PBE gives a (110) slab of cubic NbC (niobium carbide) [F-43m, cubic] (6.8 Å film) a DOS within ~0.2 eV of EF of 0.328 states/eV per atom.
WC gives SnSiC2 [P3m1] a calculated widest gap in the density of states around EF of 0.977 eV and a calculated E_LUMO − E_HOMO of 0.977 eV.
PET-OMat-S (machine-learned potential) predicts that orthorhombic Ge3SiTi2V2 [Fmm2, orthorhombic] has a formation energy from the elements of -0.32 eV per atom.
PBEsol gives the (100) surface of In3P2As [I-4m2] (6.3 Å film) a calculated E_gap of 0.41 eV.
PBE gives monoclinic Si4TaW [C2/m, monoclinic] a DOS within ~0.4 eV of EF of 0.251 states/eV per atom.
PBEsol gives a (111) slab of CaF2-type platinum dialuminide (6.8 Å film) a γ_surf of 1.33 J/m².
Experiment gives CsAu (Pm-3m) an ionisation energy of 4 eV (photoemission threshold). PBEsol predicts that a (110) slab of CsCl-type cesium auride [Pm-3m, cubic] (9.3 Å film) has a VBM depth below vacuum of 3.96 eV.
When In (I4/mmm) is measured, the mean surface energy is 0.6 J/m². PBEsol predicts that the (001) surface of In [I-43d] (5.6 Å film) has a γ_surf of 0.52 J/m².
PBE predicts that monoclinic Al3InO6 [Pc, monoclinic] has a ΔH_mix relative to In2O3 (Pbcn) and Al2O3 (Pbcn) of 35.61 meV atom⁻¹.
RPBE gives monoclinic AlN3Sc2 [C2/c, monoclinic] (remark: doubtful) a conduction-band effective mass of 0.31 m0.
PET-OMAD-S (machine-learned potential) predicts that trigonal Au4Cu5Zn3 [P321, trigonal] has a formation energy from the elements of -0.06 eV per atom.
When IrSi (Pnma) is measured, the formation enthalpy is -127.6 kJ/mol (powder, high-temperature mixing calorimetry). PBE gives orthorhombic iridium monosilicide (remark: doubtful: it includes the strain energy of another functional's geometry) a formation energy from the elements of -0.67 eV per atom.
vdW-DF predicts that an isolated sheet of monoclinic PtS4Sn [C2/m, monoclinic] (2 layers) has a conduction-band effective mass of 0.59 m0.
Measurements on GaN (P63mc) find an ionisation energy of 7.5 eV (p-type; sum of electron affinity and band gap). r²SCAN+rVV10 gives a (10-10) slab of alpha-gallium nitride (5.5 Å film) a VBM depth below vacuum of 5.98 eV.
PBEsol gives orthorhombic IrSiTi [Pnma, orthorhombic] a DOS within ~0.4 eV of EF of 0.640 states/eV per atom.
r2SCAN predicts that Li6VBr8 [Fm-3m] has a conduction-band effective mass of 1.27 m0.
PBEsol predicts that hexagonal Co5Fe [P-6m2, hexagonal] has a lattice constant a of 2.455 Å, a lattice constant c of 12.05 Å, a D_calc of 9.259 g/cm3, a ⟨dNN⟩ of 2.437 Å and a minimum interatomic distance of 2.432 Å.
PBE gives a neutral N vacancy in rock-salt ZrN [Fm-3m] (32-atom cell, Zr-rich) (remark: doubtful: it includes the strain energy of another functional's geometry) a defect formation enthalpy ΔHf of -0.35 eV.
In experiments on bulk PbTe (rocksalt, Fm-3m), the smallest direct gap is 0.32 eV (300 K). HSE06 gives a (001) slab of rock-salt lead telluride (12.9 Å film) a calculated minimum direct band gap of 1.508 eV.
PBE gives Ge_Sn (next to 7 La and 2 Sn) in monoclinic La3Sn4 [P21/m, monoclinic] (1 in 16) a substitutional energy of 0.02 eV.
PBEsol predicts that Si2C3 [C2/m] has a cell volume per atom of 9.8 Å³/atom.
PBE+D3(BJ) predicts that monoclinic MoS3Se3W2 [Cm, monoclinic] has a directionally averaged hole effective mass (harmonic mean) of 0.755 m0.
r2SCAN gives a (10-10) slab of hexagonal F6Na2Th [P-62m, hexagonal] (15.6 Å film) a calculated E_gap of 7.17 eV.
PBEsol gives an isolated sheet of Hg2SSb2Se5 (remark: doubtful) a VBM depth below vacuum of 5.58 eV.
When undoped ClFPb (P4/nmm) is measured, the optical gap is 4.59 eV (single crystal, transmission edge). HSE06@PBE gives Va_F⁰ in matlockite (ClFPb) (24-atom cell) a calculated widest gap in the density of states around EF of 3.108 eV, a total spin magnetic moment of the cell of 1 Bohr magnetons and a maximum site-projected spin moment of 0.070 Bohr magnetons.
LDA gives Li_i⁰ in monoclinic AlCl3 (aluminum chloride) [C2/m, monoclinic] (under +2.4% of biaxial strain in the (001) plane, 32-atom cell, Cl-rich) (remark: doubtful: it includes the strain energy of another functional's geometry) a defect formation enthalpy ΔHf of 0.27 eV.
r2SCAN predicts that C substituting for N (site 4 of 4) in TaMoN2 [P3m1] (25% C) has a lattice constant a of 2.923 Å, a lattice constant c of 11.47 Å, a ⟨d⟩ from the doped site to its 6 NNs of 2.222 Å and a per-atom volume change ΔV/V0 of 1.846 %.
PBE0 predicts that GaAl4N5 [Imm2] has a calculated widest gap in the density of states around EF of 5.124 eV and a calculated E_LUMO − E_HOMO of 5.124 eV.
In experiments on HgSe (F-43m), the ionisation energy is 5.8 eV (photoelectric threshold). HSE06 predicts that a (110) slab of zinc-blende mercury selenide (8.8 Å film) has a VBM depth below vacuum of 5.77 eV.
MACE-MPA-0+D3(BJ) (machine-learned potential) predicts that an isolated sheet of monoclinic Mo4S5SeTe2 [Cm, monoclinic] (2 layers) has a cleavage energy Ecl of 0.52 J/m².
MACE-MPA-0 (machine-learned potential) predicts that a neutral Sb vacancy in pyrite-type PtSb2 [Pa-3] (24-atom cell, Pt-rich) has a defect formation enthalpy ΔHf of 1.74 eV.
PBE gives a neutral S vacancy (site 2 of 4) in CdZn3S4 [P3m1] (32-atom cell) a mean outward displacement of first-shell atoms from the defect site of -0.100 Å and a maximum host-atom displacement Δr_max of 0.659 Å.